DFT results

Y₃Sb₅O₁₂ [#199] was studied in r²SCAN, where its net magnetization equals 0.00 μB per atom.
Li₃Ba₃Sm₂ScO₉ [#20] was studied in G₀W₀@r2SCAN (remark: 4f levels left out), where its computed E_g (G0W0) equals 5.04 eV.
FeTiN₂ [#227] was studied in revTPSS, where its E_form equals -0.78 eV atom⁻¹.
Within r²SCAN, BaCaZn₂Ga₂O₇ [#33] is found to have an atomic volume of 13.7 Å³ per atom.
In the lab, Sc2S3 (Fddd) shows a band gap of 2.78 eV. Sc₂S₃ [#2] was studied in HSE06, where its computed bandgap energy equals 2.18 eV.
Within r²SCAN, SrPd [Pm-3m] is found to have an atomic volume of 25.4 Å³ per atom.
Measurements on BiS2 (C2/m) find an optical gap of 1.1 eV (at an unstated temperature, by UV-Vis-NIR spectroscopy). BiS₂ [#12] was studied in HSE06, where its computed bandgap energy equals 1.69 eV.
Within r²SCAN, a Cs₄TlPb₂BiF₁₂(100) slab [#11] is found to have a semi-local DFT ionization potential (IP) of 4.75 eV and a semilocal EA of 2.00 eV.
NaAg₃Ge₄Si₃S₁₂ [#161] was studied in r2SCAN+rVV10, where its mass per unit volume equals 3.58 g/cm3 and its cohesive energy equals 3.93 eV atom⁻¹.
Within r2SCAN+U, Lu₇MgW₄O₂₄ [#1] (remark: the magnetic order is undecided) is found to have a maximum local magnetic moment of 0.54 μ_B, a magnetization of 0.03 T and an E(lowest non-FM order) − E(FM) of 0.0 meV per magnetic atom.
Sc₂Hf₃CN₄ [#63] was studied in r²SCAN, where its E_form equals -1.90 eV atom⁻¹.
Within r²SCAN, LaPd [#63] is found to have a mass per unit volume of 7.95 g/cm3, an E_hull (compound itself excluded from the hull) of -59 meV atom⁻¹, a cohesive energy of 4.86 eV atom⁻¹ and a total density of states (TDOS) at E_F of 0.71 per eV per atom.
Within r²SCAN, In₇Ga₅O₁₈ [#8] is found to have a shear modulus μ of 56 GPa and an elastic modulus (E) of 148 GPa.
Experimentally, ThAl2 (P6/mmm) has a density of 6.84 g/cm³ (AlB2 type, powder, experimental density). Within r²SCAN, ThAl₂ [#191] is found to have a mass per unit volume of 6.75 g/cm3, a cohesive energy of 4.88 eV atom⁻¹ and a total density of states (TDOS) at E_F of 0.15 per eV per atom.
In2SeS2 [Cc] was studied in HSE06, where its computed bandgap energy equals 1.48 eV.
In the lab, CrO2 (P42/mnm) shows a volume of 9.50 Å³/atom (diffraction). Within r²SCAN, CrO₂ [#61] is found to have an atomic volume of 9.8 Å³ per atom.
Measurements on LaAlO3 (R-3c) find a density of 6.532 g/cm³ (perovskite, from unit-cell volume). Within r2SCAN+rVV10, rhombohedral perovskite LaAlO₃ is found to have a mass per unit volume of 6.57 g/cm3, an E_hull (compound itself excluded from the hull) of -102 meV atom⁻¹ and a cohesive energy of 6.99 eV atom⁻¹.
V₂W₁₀O₃₃ [#2] was studied in HSE06, where its atomic volume equals 13.6 Å³ per atom.
Within r²SCAN, Ni₃Pt₁₃ [#38] is found to have an atomic volume of 14.6 Å³ per atom.
Within r²SCAN, CaHf₂GeO₇ [#63] is found to have an atomic volume of 11.3 Å³ per atom.
In experiments on YAl3 (hexagonal, high-temperature), the density is 3.6 g/cm³. Within r²SCAN, D019 YAl₃ [#194] is found to have a mass per unit volume of 3.59 g/cm3, a cohesive energy of 4.19 eV atom⁻¹ and a total density of states (TDOS) at E_F of 0.34 per eV per atom.
Within r²SCAN, Hf₁₅Os₁₆ [#225] (without spin polarization) is found to have a mass per unit volume of 17.70 g/cm3, a cohesive energy of 7.89 eV atom⁻¹ and a total density of states (TDOS) at E_F of 0.311 per eV per atom.
Within r2SCAN+U+rVV10, Co₁₆MoO₄(TeO₆)₄(TeO₃)₃ [#1] is found to have a net magnetization of 0.39 μB per atom.
Within r²SCAN, He at an interstitial site in Hf₂Ta₂N₅ [#12] is found to have a single-atom helium binding energy in the host of -0.95 eV, a V(host + one He atom) − V(host) of 1.6 Å³ and a Δμ_tot of the cell upon incorporation of a single He atom of 0.00 μ_B.